First-principles data

According to GGA-PBE, Ga$_{\mathrm{Si}}$ (site 1 of 5) in SnSi$_{5}$C$_{6}$ [Pm] (1/10 substitution) has a theoretical largest energy gap near the Fermi level of 1.132 eV and a theoretical gap between the highest occupied and lowest unoccupied levels of 0.000 eV.
At the r²SCAN level, TiSiC$_{2}$ [P3m1] shows a theoretical largest energy gap near the Fermi level of 1.391 eV and a theoretical gap between the highest occupied and lowest unoccupied levels of 1.391 eV.
At the r²SCAN+rVV10 level, ordered W$_{0.75}$Mo$_{0.25}$Se$_{2}$ [Pmm2] shows a theoretical largest energy gap near the Fermi level of 1.016 eV and a theoretical gap between the highest occupied and lowest unoccupied levels of 1.016 eV.
According to DFT-LDA, O$_{\mathrm{N}}$ (next to 1 Al and 3 In) in ordered In$_{0.75}$Al$_{0.25}$N [Pm] (1/16 substitution) has a theoretical largest energy gap near the Fermi level of 0.227 eV and a theoretical gap between the highest occupied and lowest unoccupied levels of 0.000 eV.
According to r²SCAN, Ga substituting for Si (site 2 of 2) in ScSi2NbO8 [I-4m2] (1 in 6) (remark: doubtful: the moment doesn't fit the electron count, so bands are partly filled on this k-mesh) has a theoretical largest energy gap near the Fermi level of 3.094 eV and a theoretical gap between the highest occupied and lowest unoccupied levels of 0.000 eV.
According to HSEsol, kyanite (Al$_{2}$SiO$_{5}$) [P$\bar{1}$] has a theoretical largest energy gap near the Fermi level of 7.626 eV and a theoretical gap between the highest occupied and lowest unoccupied levels of 7.626 eV. Experiment gives it a band gap of 9.4 eV (kyanite, 300 K, normal-incidence specular reflectance).
At the r²SCAN level, Ba$_{2}$ZrTiO$_{6}$ [Fm$\bar{3}$m] shows a theoretical largest energy gap near the Fermi level of 2.808 eV and a theoretical gap between the highest occupied and lowest unoccupied levels of 2.808 eV. Experiment gives Ba2ZrTiO6 (alloy, Pm-3m) a band gap of 3.3 eV (diffuse reflectance).
At the DFT-LDA level, a two-dimensional (2D) nanosheet of GeSb$_{2}$Se$_{2}$Te$_{2}$ shows a theoretical largest energy gap near the Fermi level of 0.488 eV and a theoretical gap between the highest occupied and lowest unoccupied levels of 0.488 eV.
At the GGA-PBE level, gaspéite (nickel(II) carbonate) shows a theoretical largest energy gap near the Fermi level of 1.894 eV and a theoretical gap between the highest occupied and lowest unoccupied levels of 1.894 eV.
At the PBE+D3 level, As substituting for Te in Zn3SeTe2 [I-4m2] (1 in 10) shows a theoretical largest energy gap near the Fermi level of 1.141 eV and a theoretical gap between the highest occupied and lowest unoccupied levels of 0.000 eV.
At the GGA-PBEsol level, C$_{\mathrm{N}}$ in wurtzite aluminum nitride (dopant: C, 12.5%) shows a theoretical largest energy gap near the Fermi level of 3.241 eV and a theoretical gap between the highest occupied and lowest unoccupied levels of 0.000 eV. Measurements on undoped AlN (adamantine, P63mc) find a band gap of 6.2 eV (300 K).
At the HSEsol level, neutral Li$_{\mathrm{i}}$ in ScGa$_{2}$N$_{3}$ [P3m1] (48 atoms/cell) shows a theoretical largest energy gap near the Fermi level of 3.325 eV and a theoretical gap between the highest occupied and lowest unoccupied levels of 0.000 eV.
According to HSE06@PBE, ordered Ga$_{0.5}$Al$_{0.5}$Sb [R3m] has a theoretical largest energy gap near the Fermi level of 1.164 eV and a theoretical gap between the highest occupied and lowest unoccupied levels of 1.164 eV.
According to r²SCAN, Zn substituting for In (site 3 of 3) in In3GaP4 [P1] (1 in 12) has a theoretical largest energy gap near the Fermi level of 1.152 eV and a theoretical gap between the highest occupied and lowest unoccupied levels of 0.000 eV. In experiments on In0.75Ga0.25P (P63mc), the band gap is 1.6 eV (nanostructure, 10 K, photoluminescence assigned to band-to-band emission).
According to GGA-PBEsol, In$_{2}$GaAlAs$_{2}$P$_{2}$ [P1] has a theoretical largest energy gap near the Fermi level of 0.544 eV and a theoretical gap between the highest occupied and lowest unoccupied levels of 0.544 eV.
According to GGA-PBE, Al$_{\mathrm{Ga}}$ in InGaPAs [Pmm2] (in-plane biaxial strain of -1%, (100)-oriented ({100} in the tetragonal setting), 1 of 8 sites doped) has a theoretical largest energy gap near the Fermi level of 0.328 eV and a theoretical gap between the highest occupied and lowest unoccupied levels of 0.328 eV.
According to HSE, neutral Te$_{\mathrm{Pb}}$ in a sheet of PbSiCTe (36 atoms/cell) has a theoretical largest energy gap near the Fermi level of 1.240 eV and a theoretical gap between the highest occupied and lowest unoccupied levels of 0.149 eV.
At the HSEsol level, F$_{\mathrm{O}}$ (next to 2 Zr) in La$_{4}$HfZr$_{3}$O$_{14}$ [R$\bar{3}$m] (1/28 substitution) shows a theoretical largest energy gap near the Fermi level of 3.490 eV, a theoretical gap between the highest occupied and lowest unoccupied levels of 1.512 eV, a total magnetization of the cell of 1 Bohr magnetons and a largest atomic spin magnetic moment of 0.084 Bohr magnetons.
At the HSE06@PBE level, neutral P$_{\mathrm{As}}$ (next to 1 Al and 3 Ga) in Ga$_{3}$AlPAs$_{3}$ [R3m] (32 atoms/cell) shows a theoretical largest energy gap near the Fermi level of 1.807 eV and a theoretical gap between the highest occupied and lowest unoccupied levels of 1.807 eV.
According to GGA-PBE, Ba$_{2}$GeSe$_{2}$Te$_{2}$ [P2$_{1}$/m] has a theoretical largest energy gap near the Fermi level of 0.627 eV and a theoretical gap between the highest occupied and lowest unoccupied levels of 0.627 eV.
At the GGA-PBE level, Sr substituting for K in KCuTiN2 [P-4m2] (16.7% Sr) shows a theoretical largest energy gap near the Fermi level of 1.053 eV and a theoretical gap between the highest occupied and lowest unoccupied levels of 0.000 eV.
According to GGA-PBEsol, neutral Ca$_{\mathrm{W}}$ (site 2 of 2) in BaCaW$_{2}$O$_{8}$ [I$\bar{4}$] (24 atoms/cell) has a theoretical largest energy gap near the Fermi level of 3.274 eV and a theoretical gap between the highest occupied and lowest unoccupied levels of 3.274 eV.
According to PBE0@PBE, Pb substituting for Na in Na2Zn2S3 [P21/c] (1 in 8) has a theoretical largest energy gap near the Fermi level of 2.207 eV, a theoretical gap between the highest occupied and lowest unoccupied levels of 1.749 eV, a total magnetization of the cell of 1 Bohr magnetons and a largest atomic spin magnetic moment of 0.178 Bohr magnetons. As measured, undoped Na2Zn2S3 (C2/c) has a band gap of 3.6 eV (powder, diffuse reflectance).
At the GGA-PBEsol level, Na substituting for Ca in CaCd2P2 [P-3m1] (1 in 6) shows a theoretical largest energy gap near the Fermi level of 0.905 eV and a theoretical gap between the highest occupied and lowest unoccupied levels of 0.000 eV. Measurements on undoped CaCd2P2 (P-3m1) find a band gap of 1.58 eV (powder, photoluminescence).